hexagonal cobalt cyanamide (P63/mmc)
functional: LDA
lowest zone-center optical phonon frequency (negative if imaginary): 87.15 cm^-1

monoclinic Pb2 S2 Se4 Te1 (C2)
functional: r2SCAN+rVV10
lowest zone-center optical phonon frequency (negative if imaginary): 34.73 cm^-1

tetragonal Co1 Ni1 Pt4 (P4/mmm)
functional: r²SCAN
lowest zone-center optical phonon frequency (negative if imaginary): 60.91 cm^-1

tetragonal As1 Cd2 I1 (I-42d)
functional: HSE06
lowest zone-center optical phonon frequency (negative if imaginary): 27.98 cm^-1

In3AlPAs3 (P3m1)
functional: PBEsol
lowest zone-center optical phonon frequency (negative if imaginary): 35.23 cm^-1
average κL at 300 K: 13.20 W/mK
phonon thermal conductivity κph in the plane normal to c at 300 K: 14.42 W/mK
phonon thermal conductivity along the c-axis at 300 K: 10.76 W/mK
directionally averaged lattice thermal conductivity at 300 K without isotope scattering: 13.22 W/mK

tetragonal Hg1 Se4 Si1 Tl2 (I-42m), +3.6% shear strain between [110] and [001]
functional: SevenNet-0 (machine-learned potential)
lowest zone-center optical phonon frequency (negative if imaginary): 10.54 cm^-1

rhombohedral Al1 As3 Ga4 N2 (R3m), +1% biaxial strain in the (0001) plane
functional: PET-OMat-S (machine-learned potential)
lowest zone-center optical phonon frequency (negative if imaginary): 44.22 cm^-1

tetragonal B1 Cl1 (P42/nmc)
functional: HSE06+D3
lowest zone-center optical phonon frequency (negative if imaginary): 34.81 cm^-1

TlHfS2Cl (P21/m), -1.5% uniaxial strain along [010]
functional: r²SCAN
lowest zone-center optical phonon frequency (negative if imaginary): 26.10 cm^-1
average high-frequency dielectric constant: 5.997
mean long-wavelength refractive index: 2.449

tetragonal copper(II) oxide (P42/mmc)
functional: r²SCAN
lowest zone-center optical phonon frequency (negative if imaginary): 177.2 cm^-1

orthorhombic Cr2 Mn1 Mo3 V6 (Cmmm)
functional: r²SCAN
lowest zone-center optical phonon frequency (negative if imaginary): 152.3 cm^-1

marcasite-type ruthenium diarsenide, +3% uniaxial strain along [001]
functional: r²SCAN
lowest zone-center optical phonon frequency (negative if imaginary): 132.1 cm^-1
average κL at 300 K: 31.72 W/mK
directionally averaged lattice thermal conductivity at 300 K without isotope scattering: 34.63 W/mK
measured: unstrained RuAs2 (Pnnm): thermal conductivity = 16 W/(m K) (polycrystal, 295 K, laser flash)

WGe5C6 (C222), on the lattice of WSi5C6
functional: PBEsol
lowest zone-center optical phonon frequency (negative if imaginary): 121.8 cm^-1

Cs4Sn3PbSb4 (P3m1), -2.4% biaxial strain in the (10-10) plane, other dimensions held
functional: HSE06
lowest zone-center optical phonon frequency (negative if imaginary): 31.16 cm^-1

Sc3Pt2Al (Immm)
functional: r²SCAN
lowest zone-center optical phonon frequency (negative if imaginary): 58.37 cm^-1

LaGa2AlSb4 (C2/m)
functional: r²SCAN
lowest zone-center optical phonon frequency (negative if imaginary): -89.74 cm^-1